Calculated properties

Experiment gives SrAl2H2 (P-3m1) a = 4.528, c = 4.721 Å. DFT (r2SCAN) gives SrAl2H2 (space group P-3m1) a unit cell dimension a of 4.521 angstrom and a unit-cell parameter c of 4.768 angstrom.

In experiments on NbSn2 (Fddd), a = 5.626, b = 9.874, c = 19.116 Å (diffraction, on the paper's own axes). DFT (r2SCAN) predicts that orthorhombic Nb-Sn compound NbSn<sub>2</sub> (space group Fddd, No. 70) (c > b > a) has a unit cell dimension a of 5.699 angstrom, a b lattice parameter of 9.882 angstrom and a unit-cell parameter c of 19.204 angstrom.

r²SCAN+rVV10 predicts that rock salt Al0.83Sc0.17N with La on 8.33% of the cation sites (stress-free, one quasi-random Al36Sc8La4N48 cell) (remark: not checked against measurements) has an a-axis length of 4.288 angstrom.

DFT (r2SCAN) gives layered hexagonal (held flat) GaN with Ca on 12.5% of the cation sites and Ti on 12.5% of the cation sites (stress-free, one quasi-random Ga36Ca6Ti6N48 cell) (remark: not checked against measurements) an a-axis length of 3.417 angstrom and a c lattice parameter of 4.654 angstrom.

DFT-LDA predicts that wurtzite GaN doped with 16.7% B on the cation sites ((0001) film, -3% epitaxial strain, one Ga<sub>40</sub>B<sub>8</sub>N<sub>48</sub> SQS supercell) (remark: not checked against measurements) has an a-axis length of 2.957 angstrom and a c lattice parameter of 5.077 angstrom.

r²SCAN+rVV10 gives rs-GaN doped with 6.25 cat.% Ca and compensated by V_N on 2.08% of the N sites (fully relaxed, single Ga<sub>45</sub>Ca<sub>3</sub>N<sub>47</sub> SQS) (remark: not checked against measurements) an a-axis length of 4.295 angstrom.

Experiment gives SrGa2 (P6/mmm) a = 4.344, c = 4.732 Å (AlB2 type). DFT (r2SCAN) gives hexagonal Sr-Ga compound SrGa<sub>2</sub> (space group P6/mmm, No. 191) a unit cell dimension a of 4.313 angstrom and a unit-cell parameter c of 4.782 angstrom.

DFT-LDA predicts that wurtzite Ga<sub>0.75</sub>Sc<sub>0.25</sub>N doped with 33.3% Al on the cation sites (fully relaxed, single Ga<sub>20</sub>Al<sub>16</sub>Sc<sub>12</sub>N<sub>48</sub> SQS) has an a-axis length of 3.221 angstrom and a c lattice parameter of 5.063 angstrom.

r²SCAN+rVV10 predicts that Si-doped layered hexagonal Al<sub>0.67</sub>Sc<sub>0.33</sub>N with charge-compensating cation vacancies (Si on 12.5%, vacancies on 4.17% of cation sites), layers held flat (fully relaxed, single Al<sub>24</sub>Sc<sub>16</sub>Si<sub>6</sub>N<sub>48</sub> SQS) (remark: not checked against measurements) has an a-axis length of 3.409 angstrom and a c lattice parameter of 4.280 angstrom.

DFT-LDA gives rocksalt Al<sub>0.67</sub>Sc<sub>0.33</sub>N co-doped with 4.17% Be on the cation sublattice and 4.17% O on the anion sublattice (fully relaxed, single Al<sub>30</sub>Sc<sub>16</sub>Be<sub>2</sub>N<sub>46</sub>O<sub>2</sub> SQS) (remark: not checked against measurements) an a-axis length of 4.174 angstrom.

As measured, HfIr3 (Pm-3m) has a = 3.933 Å. DFT (PBEsol) predicts that HfIr3 (space group Pm-3m) has a unit cell dimension a of 3.9237 angstrom.

DFT (r2SCAN) gives Hf<sub>0.5</sub>Zr<sub>0.5</sub>O<sub>2</sub>:(Al,Ta) in the polar Pca2₁ phase, on 3.12% and 3.12% of cation sites respectively (fully relaxed, single Hf<sub>15</sub>Zr<sub>15</sub>AlTaO<sub>64</sub> SQS) (remark: not checked against measurements) an a-axis length of 5.268 angstrom, a b lattice parameter of 5.032 angstrom and a c lattice parameter of 5.066 angstrom.

r²SCAN+rVV10 predicts that polar orthorhombic (Pca21) HfO2 with N on 1.56% of the anion sites and F on 1.56% of the anion sites (no external stress, supercell composition Hf<sub>32</sub>O<sub>62</sub>NF) (remark: not checked against measurements) has an a-axis length of 5.232 angstrom, a b lattice parameter of 5.023 angstrom and a c lattice parameter of 5.052 angstrom.

DFT-LDA predicts that rock salt Al0.67Sc0.33N with P on 8.33% of the anion sites (fully relaxed, single Al<sub>32</sub>Sc<sub>16</sub>P<sub>4</sub>N<sub>44</sub> SQS) (remark: not checked against measurements) has an a-axis length of 4.275 angstrom.

Experimentally, CaSi2 (R-3m) has a = 3.855, c = 30.6 Å (C12). DFT (r2SCAN) predicts that 6R-CaSi<sub>2</sub> (space group R-3m, No. 166) has a unit cell dimension a of 3.8689 angstrom and a unit-cell parameter c of 30.3223 angstrom.

DFT (PBEsol) predicts that polar o-HfO<sub>2</sub> with 6.25% of the cations replaced by Mn and 3.12% of the O sites left vacant as compensation (fully relaxed, single Hf<sub>30</sub>Mn<sub>2</sub>O<sub>62</sub> SQS) (remark: not checked against measurements) has an a-axis length of 5.220 angstrom, a b lattice parameter of 5.010 angstrom and a c lattice parameter of 5.068 angstrom.

r²SCAN+rVV10 predicts that bulk fcc Rh (no applied stress) (remark: not checked against measurements) has a lattice constant a of 3.795 Å.

r²SCAN+rVV10 gives Al<sub>0.67</sub>Sc<sub>0.33</sub>N:La (2.08 cat%), layered hexagonal structure with the layers fixed flat (fully relaxed, single Al<sub>31</sub>Sc<sub>16</sub>LaN<sub>48</sub> SQS) (remark: not checked against measurements) an a-axis length of 3.452 angstrom and a c lattice parameter of 4.310 angstrom.

DFT-LDA predicts that Al-doped rutile TiO<sub>2</sub> with 4 Al replacing Ti and 2 O vacancies per 8 formula units (lowest-energy configuration found, relaxed to zero stress, space group P1, parent rutile axes with a ≤ b) (remark: not checked against measurements; the rutile cell is probably only metastable) has a unit-cell dimension a of 4.453 angstrom, a b-axis lattice constant of 4.481 angstrom, a unit cell parameter c of 2.918 angstrom, a V<sub>cell</sub>/Z of 29.11 Å³ and a largest deviation of α, β or γ from 90° of 0.5 degrees.

Experimentally, Pd2Al3 (P-3m1) has a = 4.227, c = 5.167 Å (δ). DFT (r2SCAN) gives δ-Pd<sub>2</sub>Al<sub>3</sub> a unit cell dimension a of 4.2179 angstrom and a unit-cell parameter c of 5.1622 angstrom.

DFT-LDA predicts that a (100)-oriented TiO<sub>2</sub>/ZrO<sub>2</sub> superlattice in the rutile structure (space group P2, 3 then 1 cation planes repeated, stress-free, crystal axes of the rutile prototype) (remark: not checked against measurements) has a unit-cell dimension a of 4.619 angstrom, a b-axis lattice constant of 4.608 angstrom, a unit cell parameter c of 3.016 angstrom, a V<sub>cell</sub>/Z of 32.10 Å³ and a largest deviation of α, β or γ from 90° of 0.3 degrees.

DFT-LDA predicts that zinc blende GaN with Er on 4.17% of the cation sites (stress-free, one quasi-random Ga46Er2N48 cell) (remark: not checked against measurements) has an a-axis length of 4.485 angstrom.

DFT (r2SCAN) gives zinc blende AlN with Mg on 8.33% of the cation sites and Hf on 8.33% of the cation sites (stress-free, one quasi-random Al40Mg4Hf4N48 cell) (remark: not checked against measurements) an a-axis length of 4.445 angstrom.

Measurements on TaN (P-6m2) find a = 2.925, c = 2.876 Å (δ, WC type, N-deficient, TaN0.80-TaN0.90). RPBE gives θ-TaN a unit cell dimension a of 2.9643 angstrom and a unit-cell parameter c of 2.9129 angstrom.